DFT results

When AlNbO4 (space group F-43m) is calculated with optB88-vdW, the mean atomic volume is 24.4 Å³ per atom.
We ran r2SCAN meta-GGA on TaRh (space group Pnma) and found that its mean density of states in a window of roughly ±0.2 eV centred on E<sub>F</sub> is 0.449 states/eV per atom.
When CaMgO<sub>2</sub> (space group Pmmn) (+2.4% (001) biaxial strain, out-of-plane dimension fixed) is calculated with DFT (PBEsol), the lowest optical phonon frequency at Γ (imaginary shown as negative) is -57.30 1/cm, the mean electronic dielectric constant ε<sub>∞</sub> is 3.697 and the static refractive index n(0) averaged over directions is 1.923.
We ran DFT (PBEsol) on TiO<sub>2</sub>-II (space group Pbcn) (biaxially strained by -1.5% in the (001) plane) and found that its static relative permittivity is 66.2. As measured, unstrained TiO2 (rutile, P42/mnm) has a static permittivity of 100 (298 K).
We ran SevenNet-l3i5 (machine-learned potential) on Cd<sub>2</sub>Hg<sub>2</sub>SeS<sub>2</sub>Te (space group Pm) (under uniaxial strain of +1% in the [010] direction) and found that its strain energy per atom is 0.319 meV/atom and its uniaxial tensile stress (negative in compression) is 0.342 GPa.
We ran HSE06 hybrid DFT on InAl3As4 (space group I4/mmm) and found that its theoretical bandgap is 0.00 eV.
When Y2NO (space group R-3m) is calculated with DFT (PBEsol), the lowest optical phonon frequency at Γ (imaginary shown as negative) is 159.1 1/cm, the phonon resistivity ρ<sub>ph</sub> perpendicular to c at T = 300 K is 12.33 micro-ohm cm, the e-ph resistivity at 300 K (I ∥ c) is 13.62 micro-ohm cm, the total EPC strength λ is 0.385 and the 300 K electron mean free path is 10.03 nm.
We ran r2SCAN+rVV10 on D03 Fe<sub>3</sub>Ge (under uniaxial strain of +1.2% in the [111] direction) and found that its mean density of states in a window of roughly ±0.2 eV centred on E<sub>F</sub> is 0.773 states/eV per atom, its mean Fermi speed is 3.620 10⁵ m/s, its spin polarisation of the electronic states near the Fermi level is -50.41 %, its largest local spin magnetic moment μ<sub>spin</sub> is 2.701 μ_B, its strain energy per atom is 1.164 meV/atom and its uniaxial tensile stress (negative in compression) is 2.778 GPa. In the lab, unstrained Fe3Ge (Pm-3m) shows an ordered moment of 2.2 μB (for Fe, magnetization and Mossbauer spectroscopy).
We ran DFT (PBEsol) on InAl3P3Sb (space group P3m1) and found that its theoretical lowest direct band-gap energy E<sub>dir</sub> is 0.332 eV.
We ran r2SCAN meta-GGA on PtPdSi (space group P4/nmm) and found that its theoretical bandgap is 0.00 eV.
When BaSb<sub>2</sub>O<sub>6</sub> (space group P-31m) is calculated with r2SCAN meta-GGA, the E<sub>f</sub> is -2.15 eV/atom.
We ran r2SCAN meta-GGA on Li<sub>6</sub>PO<sub>5</sub>I (space group F-43m) and found that its crystallographic density D<sub>x</sub> is 3.127 g/cc, its mean nearest-neighbor separation is 1.874 Å, its lattice constant a is 8.405 Å and its average nearest-neighbor distance at the 12-coordinate I site is 2.976 Å.
When CdHg2ZnS4 (space group I-42m) is calculated with r2SCAN meta-GGA, the lowest optical phonon frequency at Γ (imaginary shown as negative) is 31.28 1/cm.
When Y<sub>2</sub>TiInN (space group P4/mmm) is calculated with r2SCAN meta-GGA, the E<sub>f</sub> is -1.10 eV/atom.
When PdCo8 (space group I4/mmm) is calculated with vdW-DF2, the mean atomic volume is 12.3 Å³ per atom.
We ran r2SCAN meta-GGA on Rb<sub>2</sub>AuBi (space group Cmcm) and found that its mean atomic volume is 39.8 Å³ per atom.
We ran DFT-LDA on MgZrNi<sub>2</sub> (space group P4/mmm) (remark: without LO-TO splitting) and found that its highest optical phonon frequency at Γ is 302 1/cm.
When LuSc2In2N5 (space group Imm2) is calculated with r2SCAN+SOC (remark: doubtful: it includes the strain energy of another functional's geometry), the E<sub>f</sub> is -1.24 eV/atom.
When NbNi2 (space group P6/mmm) is calculated with DFT (PBEsol), the incompressibility is 219 GPa.
When NbTiVSi<sub>6</sub> (space group Fmm2) is calculated with PET-OMAD-S (machine-learned potential), the incompressibility is 153 GPa.
We ran r2SCAN meta-GGA on MoPt<sub>3</sub> (space group Pmmn) (biaxially strained by -0.8% in the (100) plane) and found that its theoretical bandgap is 0.00 eV.
We ran HISS on Cu2ZnBr4 (space group P-42m) and found that its mean atomic volume is 25.9 Å³ per atom.
When YAgSe2 (space group P3m1) is calculated with r2SCAN meta-GGA, the m<sub>e</sub>* is 0.86 mₑ.
When La2YTl3S3TeSe2 (space group P1) is calculated with r2SCAN meta-GGA, the static relative permittivity is 21.6.